cubic Mg26MnO27 (Fm-3m, cubic); DFT-r2SCAN; density: 3.70 g/cm³; energy above competing phases: 6 meV/atom; cohesive energy: 5.24 eV/atom
orthorhombic Y2Ir2Al (Immm, orthorhombic), (112)-oriented surface; DFT-r2SCAN; work function: 3.6 eV
monoclinic Na7Lu8CuS16 (Cm, monoclinic), element: Cu; r2SCAN, harmonic; root-mean-square displacement of Cu along one axis at 298 K by r2SCAN: 0.122 Å
cubic La3PbO (Pm-3m, cubic), (221)-oriented surface; r2SCAN+rVV10; surface energy: 1.1 J/m2
tetragonal Sc2Au2Sn (P4/mbm, tetragonal), (100)-oriented surface; DFT-r2SCAN; surface energy: 1.2 J/m2
D022 TiAl3, (112)-oriented surface; r2SCAN+rVV10; surface energy: 1.8 J/m2
monoclinic Zr2ON2 (C2/m, monoclinic), Sc-for-Zr substitution (Sc_Zr); the study of a defect (r2SCAN, against HSE06's band edges, with one trapped carrier's self-interaction removed); defect's formation energy in mid-gap, under the growth that favours it: 1.20 eV; peak of the defect's emission: 2.09 eV; defect's classical barrier to capture: 2.01 eV
GaN, Co-for-Ga substitution (Co_Ga); the study of a defect (r2SCAN, against HSE06's band edges); defect's formation energy in mid-gap, under the growth that favours it: 2.45 eV
Ca15CuS16 (I4/mmm); DFT-HSE06; calculated band gap: 1.6 eV
cubic Zn16AsS15 (I-43m, cubic); DFT-r2SCAN; energy of formation: -0.9 eV/atom
rhombohedral Na7Lu8MgS16 (R-3m, rhombohedral); DFT-HSE06; net moment: 0.0 μB/atom
monoclinic Zn3Ta2O8 (C2/c, monoclinic); GW (G0W0@r2SCAN); calculated band gap: 5.8 eV; vs expt.: band gap 4.5 eV (powder, UV-Vis diffuse reflectance)
cubic HfSi31 (I-43m, cubic); DFT-r2SCAN; energy of formation: 0.1 eV/atom
tetragonal BaIr2Ge2 (I4/mmm, tetragonal), (001)-oriented surface, alternative termination; r2SCAN+rVV10; surface energy: 1.1 J/m2
ScZrAu2 (Pm); DFT-r2SCAN; energy of formation: -0.7 eV/atom
rhombohedral Ba2AgO2Cl (R-3m, rhombohedral), (10-14)-oriented surface; DFT-r2SCAN; ionization energy: 4.1 eV
trigonal SrAlGeH (P3m1, trigonal), (11-20)-oriented surface; r2SCAN+rVV10; ionization energy: 4.1 eV
orthorhombic LaRhIn2 (Cmcm, orthorhombic), (112)-oriented surface; r2SCAN+rVV10; surface energy: 1.1 J/m2
trigonal InGa15N16 (P3m1, trigonal); r2SCANh; energy of formation: -0.6 eV/atom
rhombohedral Ba2AuO2I (R-3m, rhombohedral), (10-11)-oriented surface; r2SCAN+rVV10; surface energy: 0.6 J/m2
tetragonal ScAu2 (I4/mmm, tetragonal), (110)-oriented surface; DFT-r2SCAN; surface energy: 1.2 J/m2
tetragonal ScIn3 (I4/mmm, tetragonal), (110)-oriented surface; r2SCAN+rVV10; work function: 4.0 eV
cubic HfCu2Zn (Fm-3m, cubic); r2SCAN+rVV10; net moment: 0.0 μB/atom
Mo2OsB2 (Pnnm); r2SCAN+rVV10; density: 12.15 g/cm³; energy above competing phases: 53 meV/atom; cohesive energy: 7.02 eV/atom; states at Fermi level: 0.56 per eV per atom